DFT results

| crystal | symmetry | case | functional | remark | average volume per atom [Å3/atom] | experiment |
|---|---|---|---|---|---|---|
| ZrHfCN | Cm | (010)-plane biaxial strain: +3% | DFT (PBE) | - | 12.9 | - |
| VSiCSn | P3m1 | - | DFT (PBE) | - | 18.0 | - |
| B2 nickel monoaluminide | - | - | DFT (PBEsol) | - | 11.8 | volume 11.96 Å³/atom (diffraction) |
| WC-type hafnium monosulfide | P-6m2 | - | r2SCAN meta-GGA | - | 17.2 | - |
| boron nitride (BN) | Fmm2 | (010)-plane biaxial strain: +0.75% | DFT-LDA | - | 9.0 | unstrained BN (F-43m): volume 5.91 Å³/atom (diffraction) |
| disodium selenide (Na2Se) | P6_3/mmc | - | SevenNet-0 (machine-learned potential) | - | 23.4 | Na2Se (Fm-3m): volume 26.31 Å³/atom (diffraction) |
| 1T-hafnium(IV) selenide | P-3m1 | (0001)-plane biaxial strain: +1.5% | r²SCAN+rVV10 | - | 25.8 | - |
| MnCoSn2O6 | R3 | (0001)-plane biaxial strain: -1.5% | CHGNet 0.3.0 (machine-learned potential) | not the ground state | 11.9 | - |
| tin(IV) oxide (SnO2) | P4_2/nmc | - | PET-OMat-S (machine-learned potential) | - | 11.9 | SnO2 (P42/mnm): volume 11.91 Å³/atom (diffraction) |
| L11 PtCu | R-3m | - | DFT (PBEsol) | - | 13.5 | - |
| Na2BaNBr | P4/mmm | - | DFT (PBEsol) | - | 24.7 | - |
| PbAl2HfO6 | P4/mmm | - | DFT (PBEsol) | - | 10.1 | - |
| Ge3SO6 | Cmcm | - | rev-vdW-DF2 | - | 14.8 | - |
| TiSiC2 | P63mc | -1.6% uniaxial strain along [0001] | MACE-MPA-0 (machine-learned potential) | - | 11.5 | - |
| SrCoAsO2 | P4/mmm | - | PET-OMat-S (machine-learned potential) | - | 15.7 | - |
| HfMo3N4 | P2/m | -2% biaxial strain in the (001) plane | DFT (PBE) | - | 10.2 | - |